{"compound": "discandium trisulfide", "space_group": "C2/m", "method": "DFT-r2SCAN", "remark": "without LO-TO splitting", "maximum zone-center phonon frequency (no LO-TO splitting) [1/cm]": 374}
{"compound": "mercury(II) selenide", "space_group": "Pnma", "method": "PET-OMAD-S+D3(BJ) (machine-learned potential)", "remark": "doubtful: it relaxed to a cell whose proportions differ from the given one's by over 8%; without LO-TO splitting", "maximum zone-center phonon frequency (no LO-TO splitting) [1/cm]": 193, "observed": "HgSe (F-43m): highest zone-centre phonon 133 cm⁻¹ (90 K, Raman scattering)"}
{"compound": "TiPd₂O₆", "space_group": "P-31m", "method": "DFT-r2SCAN", "remark": "without LO-TO splitting", "maximum zone-center phonon frequency (no LO-TO splitting) [1/cm]": 717}
{"compound": "MgZnSn2As4", "space_group": "I-4", "system": "+1% biaxial strain in the (100) plane", "method": "DFT-r2SCAN", "remark": "without LO-TO splitting", "maximum zone-center phonon frequency (no LO-TO splitting) [1/cm]": 302}
{"compound": "Mg₂BN₂Br", "space_group": "C2/c", "system": "pressure: 8 GPa", "method": "DFT-r2SCAN", "remark": "without LO-TO splitting", "maximum zone-center phonon frequency (no LO-TO splitting) [1/cm]": 1835}
{"compound": "Ta₂ZrSi₆", "space_group": "C222", "method": "DFT-PBEsol", "remark": "without LO-TO splitting", "maximum zone-center phonon frequency (no LO-TO splitting) [1/cm]": 403}
{"compound": "ZnInAlS₄", "space_group": "I-4", "system": "biaxial ε_∥ = -1.5%, (100) plane", "method": "DFT-PBEsol", "remark": "without LO-TO splitting", "maximum zone-center phonon frequency (no LO-TO splitting) [1/cm]": 449}
{"compound": "Ga₄AlSb₅", "space_group": "I-4", "method": "HISS", "remark": "without LO-TO splitting", "maximum zone-center phonon frequency (no LO-TO splitting) [1/cm]": 319}